Simulation summary

SnTe in Pnma by r²SCAN -> volume 33.7 Å³ per atom [measured: SnTe (Fm-3m): volume = 31.11 Å³/atom (diffraction)]